Computed values

According to PET-OMAD-S (machine-learned potential), In2SnS (Pmn21) has an atomic volume of 30.2 Å³ per atom.

When unstrained Ti2Sn (P63/mmc) is measured, the volume is 17.81 Å³/atom (diffraction). According to PET-MAD-S 1.6 (machine-learned potential), Ti2Sn (P6_3/mmc) (+3% [11-20] uniaxial strain) has an atomic volume of 18.4 Å³ per atom.

At the GGA-PBEsol level, Al4NbC5 (I4/m) shows an atomic volume of 9.9 Å³ per atom.

In the lab, C22H18N2O2S4 (P21/c) shows a volume of 11.51 Å³/atom (298 K, diffraction). According to LDA, C22H18N2O2S4 (P21/c) has an atomic volume of 10.1 Å³ per atom.

According to MACE-MPA-0 (machine-learned potential), Pt3AuZn4 (P4/mmm) (+0.5% uniaxial strain along [100]) has an atomic volume of 15.0 Å³ per atom.

At the GGA-PBEsol level, SrMg2Sb2O8 (R-3) (biaxially strained by +2.25% in the (0001) plane) shows an atomic volume of 13.5 Å³ per atom.

At the r²SCAN level, Nb10Sn7 (P-31m) shows an atomic volume of 19.6 Å³ per atom.

According to GGA-PBEsol, MnPt2Ni3 (Pmmm) (under 8 GPa pressure) has an atomic volume of 11.9 Å³ per atom.